First-principles data

[GGA-PBEsol] In2W2PC in Amm2, No. 38, at the lattice parameters of W2In2BC: mean nearest-neighbor separation = 2.346 Å, average distance from the P site to its 2 nearest neighbors = 2.335 Å
[CHGNet 0.3.0 (machine-learned potential)] ZnCoO2 in P1, No. 1: θD^el = 312.9 K
[GGA-PBE] Zn2MgCdSe4 in P-42m, No. 111, under biaxial strain of +2.4% in the (110) plane: atomic volume = 27 Å^3/atom
[WC] ordered Hf0.5Zr0.5O2 in R-3m, No. 166, at the lattice parameters of HfTiO4: theoretical energy band gap = 3.6 eV
[GFN1-xTB (tight binding)] Ge9Sn2Si in Cm, -0.75% uniaxial strain along [001]: ΔE vs. the undeformed cell = 0.415 meV per atom, uniaxial stress (tension positive) = -0.623 GPa
[GGA-PBEsol] CdSnSTe in R3m: atomic volume = 25 Å^3/atom
[GGA-PBEsol] Ti2BiNaO6 in P4mm, No. 99: E_f = -2.5 eV/atom
[GGA-PBE] CdSnSSe in P4/mmm: electronic DOS in a window of about ±0.2 eV centered on the Fermi energy = 0.183 states/eV per atom, Fermi-surface average of vF = 7.132 10⁵ m/s, Voigt–Reuss–Hill shear modulus = 26.62 GPa, VRH-averaged elastic modulus E = 69.06 GPa, elastic modulus C11 = 85.77 GPa, elastic modulus C12 = 53.14 GPa
[r2SCAN meta-GGA] MnGeO3 in R3c, No. 161, P = 7.5 GPa (remark: not the ground state): maximum spin magnetic moment on a single atom = 4.523 μ_B [measured: MnGeO3 (orthorhombic, Pbca) at ambient pressure: ordered moment = 4.37 μB (for Mn, 1.1 K, Mn I site)]
[SCAN] Ga2NiTa in I4/mmm, No. 139: electronic DOS in a window of about ±0.2 eV centered on the Fermi energy = 1.113 states/eV per atom, Fermi-surface average of vF = 2.326 10⁵ m/s
[GGA-PBE] ordered Zr0.75Ti0.25O2 in Amm2, No. 38, -1% [100] uniaxial strain (remark: doubtful): hole conductivity effective mass (directional harmonic mean) = 1.877 m_0
[PBE+D3(BJ)] NbSnS2Se2 in P3m1, No. 156: atomic volume = 21 Å^3/atom
[GGA-PBE] AlNi in R-3m, No. 166, initially CuPt-type: θD^el = 470.3 K
[rigid-ion Morse (force field)] Fe2O3 in R-3c, No. 167: atomic volume = 10 Å^3/atom [measured: Fe2O3 (C2/c): volume = 10.07 Å³/atom (293 K, diffraction)]
[DFT-LDA] TiS2, 2D sheet: work function φ = 5.9 eV
[GGA-PBE] tetragonal ZrSrO3: atomic volume = 14 Å^3/atom [measured: ZrSrO3 (Pnma): volume = 13.79 Å³/atom (diffraction)]